Experiment gives Cr (Im-3m) a shear modulus of 115 GPa (polycrystal, 298 K), a Young's modulus of 279 GPa (293 K), a C11 of 350 GPa (single crystal, 293 K) and a C12 of 66 GPa (single crystal). With DFT (PBE), we obtain for chromium (#229) (remark: doubtful) a density of states within about 0.2 eV of the Fermi level of 0.706 states/eV per atom, a mean Fermi velocity of 5.198 10⁵ m/s, a shear modulus (Hill average) of 128.3 GPa, a Young's modulus (Hill average) of 330.6 GPa, an elastic constant C11 of 494.8 GPa and an elastic constant C12 of 142.8 GPa. With MACE-MPA-0 (machine-learned potential), we obtain for CoPtNi$_2$ intermetallic (#47) a lowest optical phonon at the zone centre (negative if imaginary) of 102.2 cm⁻¹. Calculations on La2Y2Si3 (P-6m2) with r2SCAN meta-GGA yield a formation energy of -0.47 eV per atom. When NaI (Fm-3m) is measured, the band gap is 5.9 eV (at an uncertain temperature). With HSE06@PBE, we obtain for sodium iodide (#225) a calculated smallest direct gap of 4.653 eV.